Calculated properties

Formula & Symmetry & Functional & Remark & E$_f$ [eV atom⁻¹] & lab value \\
\hline
demicheleite-(I) (BiSI) & Pnma & r²SCAN+rVV10 & - & -0.50 & formation enthalpy = -121.7 kJ/mol (powder, 298 K, EMF of concentration cells) \\
orthorhombic Cr$_2$SiO$_4$ & Fddd & rev-vdW-DF2 & - & -2.07 & - \\
monoclinic cesium mercury iodide Cs$_2$Hg$_3$I$_8$ & Cm & HSE06 & it relaxed far from the starting structure & -0.85 & - \\
Pb2NbO2(SeO3)2Cl & P21 & optB88-vdW & - & -1.61 & - \\
CuAl2O4 & Fd-3m & PBE+D3 & - & -2.27 & formation enthalpy = -1823 kJ/mol (298 K) \\
rhombohedral sodium indium selenide NaInSe$_2$ & R$\bar{3}$m & PBE0 & - & -0.94 & - \\
rhombohedral thorium nitride Th$_3$N$_4$ & R$\bar{3}$m & rev-vdW-DF2 & - & -1.76 & formation enthalpy = -309.6 kcal/mol, or -1.918 eV/atom (298 K, reaction bomb calorimetry) \\
phase II CsNO$_3$ & - & SCAN & - & -1.08 & formation enthalpy = -506.1 kJ/mol (298.15 K, National Bureau of Standards evaluation of thermochemical measurements) \\
zircon-type DyVO$_4$ & - & PBE & - & -3.05 & - \\
rhombohedral AsI$_3$ & R$\bar{3}$ & HSE06, corrected for spin-orbit coupling & - & -0.21 & formation enthalpy = -58 kJ/mol (298 K) \\
YNiSi3 & Cmmm & vdW-DF-cx & - & -0.76 & - \\
L12 LiAl$_3$ & - & RPBE & - & -0.09 & - \\
orthorhombic Na$_2$Ga$_2$GeS$_6$ & Fdd2 & PBE & - & -0.82 & - \\
orthorhombic zirconium tin sulfide ZrSnS$_3$ & Pnma & r²SCAN0 & - & -1.34 & - \\
NaCl-type UN & - & r²SCAN-L & - & -1.55 & formation enthalpy = -294.6 kJ/mol (298 K) \\
blue gold (AuIn$_2$) & - & RPBE & - & -0.24 & formation enthalpy = -18 kcal/mol (298.15 K) \\